crystal, space group, observed, functional, volume [Å³/atom]
Ba3Mo2O9, R-3c, -, r2SCAN, 14.7
Ga2Ge2O7, C2/m, -, r2SCAN, 11.2
hexagonal Er2NiAs2, "P6_3/mmc, #194", -, r2SCAN, 19.9
Ca2FeGaO5, Pnma, volume 12.31 Å³/atom (diffraction), r2SCAN+U, 12.3
rutile-type RuO2, -, volume 10.45 Å³/atom (diffraction), r2SCAN, 10.5
triclinic Sr3Ga3N5, "P-1, #2", -, r2SCAN, 15.3
trigonal Ba3CaIr2O9, "P-3m1, #164", -, r2SCAN, 14.0
orthorhombic MgSeO3, "Pnma, #62", -, r2SCAN, 11.4
tetragonal LaBiCu2O2S2, "P4mm, #99", -, r2SCAN, 16.5
trigonal Na2Pt(OH)6, "P-3, #147", volume 9.33 Å³/atom (diffraction), r2SCAN+rVV10, 8.7
beta-Nb2C, "P-31m, #162", -, r2SCAN, 14.1
H-phase Ti2AlN, -, -, r2SCAN, 13.1
SrNi2(PO4)2·2H2O, C2/m, "volume 9.52 Å³/atom (296 K, diffraction)", r2SCAN+U, 9.5
orthorhombic Ag3CrF8, "C222, #21", -, r2SCAN+U, 16.3
monoclinic Sr3CrSn2O9, "C2/m, #12", -, r2SCAN+U, 12.6
orthorhombic Ag2SnTeS2, "Cmc2_1, #36", -, r2SCAN+rVV10, 26.7
cubic Er2MgSe4, "Fd-3m, #227", -, r2SCAN+rVV10, 27.1
monoclinic Ba(N3)2, "P2_1/m, #11", -, r2SCAN, 16.2
Li4Be3(PO4)3Br sodalite, -, -, r2SCAN, 11.4
rhombohedral Li3SrMnN3, "R-3, #148", volume 11.82 Å³/atom (diffraction), r2SCAN, 11.6
PrZr3F15, R3m, "volume 14.09 Å³/atom (293 K, diffraction)", r2SCAN, 14.3
tetragonal Sc2O, "I4_1/amd, #141", -, r2SCAN, 15.5
SrSnO3, R-3, SrSnO3 (Pnma): volume 13.13 Å³/atom (diffraction), r2SCAN, 14.7
MnZrF6, R-3, -, r2SCAN+U, 16.4
monoclinic Na2W4O13, "C2/m, #12", -, r2SCAN, 13.7
LiCdBO3, P-1, volume 10.99 Å³/atom (diffraction), r2SCAN, 10.9
CsCrF4, P-62m, "volume 17.28 Å³/atom (293 K, diffraction)", r2SCAN+U, 17.2
monoclinic MnTiO4, "P2_1/c, #14", -, r2SCAN+U, 9.9
CuZnP2O7, C2, -, r2SCAN, 10.8
tetragonal Mg2Cd3Se5, "I-4m2, #119", -, r2SCAN+rVV10, 27.4
BaPd(SeO3)2, C2/c, -, r2SCAN, 17.3
orthorhombic Cs2Pd3US6, "Fmmm, #69", "volume 25.98 Å³/atom (100 K, diffraction)", r2SCAN+rVV10, 26.1